How well do first-principles methods describe Y4Ni11In20 (C2/m)?

Volume. Experiment gives 18.91 Å³/atom (diffraction). Calculations give 18.83 Å³/atom with DFT-r2SCAN.